DFT (PBEsol) predicts that K<sub>5</sub>AgTe<sub>3</sub> (space group P-62m) has an atomic volume of 42.0 A^3/atom.

As measured, Au (Fm-3m) has a volume of 16.96 Å³/atom (diffraction). DFT (r2SCAN) predicts that body-centered cubic Au has an atomic volume of 17.6 A^3/atom.

DFT (PBEsol) gives LiWO<sub>2</sub> (space group R-3m) an atomic volume of 8.9 A^3/atom.

In the lab, LuTaO4 (P2/c) shows a volume of 11.92 Å³/atom (diffraction). DFT (PBE) predicts that LuTaO4 (space group R-3m) has an atomic volume of 11.3 A^3/atom.

In the lab, Cu (Fm-3m) shows a volume of 11.81 Å³/atom (diffraction). DFT (PBEsol) predicts that Cu (space group Fm-3m) has an atomic volume of 11.3 A^3/atom.

DFT (PBE) gives ordered Cd<sub>0.25</sub>Zn<sub>0.75</sub>O (space group P3m1) an atomic volume of 13.5 A^3/atom.

DFT (PBEsol) predicts that GaAlInN<sub>3</sub> (space group P3m1) has an atomic volume of 10.1 A^3/atom.

In experiments on unstrained Cu2ZnSnSe4 (I-42m), the volume is 22.93 Å³/atom (diffraction). DFT (PBEsol) gives stannite-type Cu<sub>2</sub>ZnSnSe<sub>4</sub> (-0.8% biaxial strain in the (001) plane) an atomic volume of 22.6 A^3/atom.